crystal; symmetry; functional; mean atomic volume [Å^3/atom]; observed
orthorhombic GaPO4 (gallium(III) phosphate); C222_1, No. 20; HSE06; 14.9; volume = 13.89 Å³/atom (diffraction)
rhombohedral LiFe2RuO6; R3, No. 146; r²SCAN+rVV10; 9.8; -
monoclinic La2NiScO6; P2_1/c, No. 14; r2SCAN; 12.3; -
tetragonal ZnIn2Te4 (zinc indium telluride); I-4, No. 82; optB88-vdW; 34.4; -
tetragonal AuIn2; I4/mcm, No. 140; r2SCAN; 22.2; AuIn2 (Fm-3m): volume = 22.91 Å³/atom (diffraction)
beta-beryllium monoxide; -; r2SCAN; 7.1; volume = 6.97 Å³/atom (diffraction)
MgMnO3; Pnma; PBE; 9.3; -
Ra6Pr2Co4O15; Cc; r2SCAN; 16.7; -